Computed values

formula & space group & system & experimental value & theory & remark & result \\
\hline
B2 Ir2 Zn1 & I4/mmm & -3.6% biaxial strain parallel to (001), zero out-of-plane strain & - & WC & doubtful & mean in-plane stress, positive in tension -24.40 GPa \\
Bi1 La2 O6 Ti1 & P4/mmm & - & - & SevenNet-l3i5 (machine-learned potential) & - & lowest optical phonon at the zone centre (negative if imaginary) -281.1 cm⁻¹ \\
red zinc diphosphide & - & - & band gap = 2.14 eV (300 K, indirect absorption edge) & GGA-PBEsol & - & computed band gap 1.34 eV \\
Au1 C6 & P6/mmm & external pressure of 3 GPa & - & GGA-PBEsol & - & change in volume -8.128 % \\
Th3Si2 & P4/mbm & -1% biaxial strain in the (100) plane & unstrained Th3Si2 (P4/mbm): volume = 25.50 Å³/atom (diffraction) & SevenNet-l3i5 (machine-learned potential) & - & volume 25.4 Å³ per atom \\
Mo1 S4 W1 & P2$_{1}$/c & external pressure of 5 GPa & - & r²SCAN & - & density of states within about 0.4 eV of the Fermi level 0.261 states/eV per atom; spin polarisation near the Fermi level 2.78 %; largest spin moment on one atom 2.059 μB \\
VNb2TaO8 & Cmm2 & - & - & HSE & - & largest spin moment on one atom 2.466 μB \\
LaBiFe2O6 & R3 & -4.5% biaxial strain in the (11-20) plane & - & TPSS & - & magnetic moment 0.00 μB per atom \\
Ga4 Se7 Sn1 & Pc & - & band gap = 2.55 eV & HSE06@PBE & - & computed band gap 2.45 eV \\
Si4 Ti3 Zr1 & Pm & +2.4% (100) biaxial strain & - & GGA-PBE & - & volume 16.2 Å³ per atom \\
O5 Ti1 W1 & Pm & +2% (001) biaxial strain & - & PET-OMat-S (machine-learned potential) & - & volume 12.7 Å³ per atom \\
Pt2 Ta1 Te8 W1 & P2/m & - & - & PET-MAD-S 1.6 (machine-learned potential) & - & formation energy -0.21 eV per atom \\
CdZnF4 & Cmmm & - & - & HSE06@PBE & - & computed band gap 5.35 eV \\
Cu1 Mn1 O2 & P$\bar{1}$ & constrained to the NaMnO$_{2}$ lattice & - & GGA-PBEsol & - & magnetic moment 0.00 μB per atom \\
As6 Ga8 P1 Sb1 & Pmm2 & - & - & PET-OMAD-S (machine-learned potential) & - & volume 23.0 Å³ per atom \\
vanadium(III) oxyfluoride (VOF) & P2$_{1}$/c & - & - & GGA-PBEsol & - & magnetic moment 0.67 μB per atom \\
Ni1 Pt1 Si4 & R$\bar{3}$m & - & - & WC & - & density of states within about 0.2 eV of the Fermi level 0.328 states/eV per atom \\
Al3 As5 Ga5 N3 & P3m1 & - & - & PET-OMAD-S (machine-learned potential) & - & formation energy -0.26 eV per atom \\
Ba2 Hf1 S4 & I4/mmm & - & a = 4.834, c = 15.842 Å (powder X-ray diffraction) & GGA-PBE & - & lattice constant a 4.964 Å; lattice constant c 15.78 Å; density 4.965 g/cm³; mean distance to the nearest neighbour 2.678 Å; longest distance from Ba to its first shell of neighbours 3.525 Å \\
rock-salt AgBr & Fm-3m & - & volume = 24.04 Å³/atom (diffraction) & GFN1-xTB (tight binding) & - & volume 25.1 Å³ per atom \\
zinc-blende GaSb & F-43m & - & shear modulus = 34.2 GPa (isotropic average of measured elastic constants), Young's modulus = 76 GPa (sphalerite), C11 = 88.5 GPa (ZnS type, single crystal, adiabatic), C12 = 41.2 GPa (single crystal, 298 K, adiabatic), C44 = 43.22 GPa (zinc blende, single crystal, 296 K, ultrasound) & LAK & - & shear modulus (Hill average) 26.57 GPa; Young's modulus (Hill average) 65.50 GPa; elastic constant C11 62.52 GPa; elastic constant C12 29.96 GPa; elastic constant C44 36.90 GPa \\
lithium aluminide (LiAl) & P4/mmm & - & LiAl (Fd-3m): formation enthalpy = -48.6 kJ/mol, or -0.252 eV/atom (experimental value quoted from Barin's thermochemical tables) & PET-OMat-S (machine-learned potential) & - & formation energy -0.11 eV per atom \\
titania (TiO$_{2}$) & P4$_{2}$/nmc & - & TiO2 (anatase, I41/amd): electron mass = 1 m_e (single crystal) & GGA-PBE & - & electron effective mass 0.72 electron masses \\
As2 In3 P1 & P3m1 & - & - & PET-MAD-S 1.6+D3(BJ) (machine-learned potential) & - & formation energy -0.36 eV per atom \\